Calculated properties

Crystal, Space group, System, Functional, Remark, Result, experiment
ThPd, Pnma, +1.5% biaxial strain in the (001) plane, DFT-r2SCAN, -, N(E) within ~0.2 eV of E_F 0.803 states/eV per atom; strain energy 2.143 meV/atom; average in-plane stress (tensile positive) 0.878 GPa, -
Mo4S2Se3Te3, "Pm, monoclinic", -0.75% uniaxial strain along [100], DFT (LDA), -, N(E) within ~0.4 eV of E_F 0.367 states/eV per atom, -
Pb5C4Ge, "R3m, rhombohedral", -, PET-MAD-S 1.6 (machine-learned potential), -, elastic stiffness constant C44 24.09 GPa, -
Al4GaInN6, "Cm, monoclinic", -, DFT-PBE, -, hole effective mass m_h* harmonically averaged over directions 0.748 m₀, -
Ga4P3As, Cm, -1.5% uniaxial strain along [010], SCAN, doubtful, m_e* 0.19 m₀, -
α-W, -, -, DFT-PBE, -, elastic stiffness constant C44 145.9 GPa, "C44 151 GPa (bcc, single crystal, 298 K)"
Zr2Pt3S2Se8, P-3m1, +3.6% uniaxial strain along [11-20], PBE+D3(BJ), -, a-axis lattice constant 3.724 Å; lattice constant c 26.57 Å; volumetric mass density 7.453 g cm⁻³; mean nearest-neighbor separation 2.544 Å; minimum first-shell coordination distance d_min of Pt 2.502 Å; longest Pt bond length in the first coordination shell 2.536 Å, -
CaMnC2O6, R-3, -, DFT-PBEsol, -, largest local magnetic moment (spin contribution) 4.481 Bohr magnetons, -
AlBNAs, "P-6m2, hexagonal", on the lattice of AlBNP, DFT (LDA), without LO-TO splitting, highest optical phonon frequency at Γ 1051 cm^-1, -
ZnNaP, "P4/nmm, tetragonal", -3% uniaxial strain along [001], HSE06@PBE, -, computed bandgap 1.6 eV, -
AlSc5N6, "C2/m, monoclinic", "+3% biaxial strain in the (001) plane, other dimensions held", DFT-PBE, -, strain energy 28.93 meV/atom; average in-plane stress (tensile positive) 13.50 GPa, -
NiPt2CoSi4, "Pm, monoclinic", -, DFT-PBEsol, -, E_f -0.7 eV/atom, -
Al2PAs, "R3m, rhombohedral", +2.25% biaxial strain in the (11-20) plane, HSE06@PBE, -, computed smallest direct gap 2.692 eV, -
Mg2Pb, Fm-3m, on the lattice of Mg2Sn, DFT (LDA), doubtful, N(E) within ~0.2 eV of E_F 0.061 states/eV per atom, -
GaAgPtIn, "F-43m, cubic", -, DFT-PBEsol, -, E_f -0.1 eV/atom, -
Co3PtRu2Ta2, "C2/m, monoclinic", -, WC, doubtful: it includes the strain energy of another functional's geometry, E_f -0.3 eV/atom, -
BaSrFeBiO6, F-43m, +1% uniaxial strain along [110], HSE03, not the ground state, largest local magnetic moment (spin contribution) 3.082 Bohr magnetons, -
Al3PAs2, "Cm, monoclinic", -, DFT-PBE, doubtful: it includes the strain energy of another functional's geometry, energy relative to the ordered Imm2 structure 1.926 meV/atom, -
Hg2SeTe, "R3m, rhombohedral", -, DFT-PBEsol, -, average volume per atom 32 Å3/atom, -
Sc4ZnMgO8, "F-43m, cubic", -, DFT-PBEsol, -, hole effective mass m_h* harmonically averaged over directions 1.062 m₀, -
zinc-blende GaAs, F-43m, -, GFN1-xTB (tight binding), -, average volume per atom 24 Å3/atom, volume 22.59 Å³/atom (diffraction)
NbSiO4, "P2, monoclinic", -, DFT-PBEsol, -, average volume per atom 18 Å3/atom, -
MnAu, R-3m, -, DFT-PBE, not the ground state, magnetization M 2.0 μ_B/atom, -
OsCa2H6, "Fm-3m, cubic", -, DFT-PBEsol, -, min. optical phonon freq. at Γ (imag. as negative) 174.2 cm^-1, -